DFT results

formula & space group & case & functional & remark & result & measured \\
\hline
P-AuBr & - & uniaxial strain ε = -3% along [100] & PBE0@PBE & - & calculated electronic band gap 3.11 eV & - \\
SnSeTe & - & ultrathin sheet & LDA & doubtful & WF 5.45 eV & - \\
NbW$_2$Mo & No. 6 & uniaxial strain ε = +0.75% along [100] & PBE & - & DOS within ~0.2 eV of E$_F$ 0.425 states/eV per atom; Fermi-surface average of v$_F$ 7.418 10⁵ m/s; E$_{strained}$ − E$_{unstrained}$ 0.658 meV atom⁻¹; uniaxial stress (tension positive) 1.796 GPa & - \\
HfMo & No. 187 & - & LDA & - & DOS within ~0.2 eV of E$_F$ 0.889 states/eV per atom & - \\
fct FePt & - & - & WC & - & magnetic moment 1.60 μB/atom & net moment = 1.7 μB/atom \\
CaPbO2 & Pmma & - & PBEsol & - & calculated density 7.292 g/cm³; average nearest-neighbor distance 2.309 Å; length of lattice vector a 4.853 Å; lattice parameter b 4.932 Å; c 5.314 Å; Ca-site bond length averaged over the 6 nearest neighbours 2.522 Å & - \\
Cs$_2$Te$_3$ & No. 36 & - & PBEsol & - & calculated electronic band gap 0.51 eV & - \\
TaNbCN & P3m1 & - & PBEsol & - & volume 13.3 A^3/atom & - \\
1T-PtTe$_2$ & - & - & PBEsol & - & lowest zone-centre optic mode frequency (negative when imaginary) 108.4 cm^-1 & - \\
TaN & No. 186 & - & r2SCAN & - & compression modulus 263 GPa & TaN (phase not stated): bulk modulus = 288 GPa \\
Al$_2$NP & No. 187 & - & optB88-vdW & doubtful: it relaxed to a cell whose proportions differ from the given one's by over 8% & conduction-band effective mass 0.19 mₑ & - \\
LaPdInO$_4$ & No. 107 & - & MACE-MPA-0 (machine-learned potential) & without LO-TO splitting & maximum zone-center phonon frequency (no LO-TO splitting) 591 cm^-1 & - \\
Ni$_2$Ga$_2$N & No. 123 & - & PBEsol & - & volume 12.2 A^3/atom & - \\
ordered Zr$_{0.5}$Ti$_{0.5}$Ge & No. 59 & external pressure of 6 GPa & PBEsol & - & length of lattice vector a 3.736 Å; lattice parameter b 7.406 Å; c 4.747 Å; calculated density 7.190 g/cm³; average nearest-neighbor distance 2.618 Å; shortest center-to-vertex distance in the Ge coordination polyhedron 2.588 Å & - \\
LaRu$_3$GeSi & No. 194 & - & r2SCAN & doubtful: it includes the strain energy of another functional's geometry & enthalpy of formation -0.56 eV atom⁻¹ & - \\
GePtS$_2$Se$_2$ & No. 156 & biaxially strained by +1.5% in the (0001) plane & PBE+D3(BJ) & - & volume 20.3 A^3/atom & - \\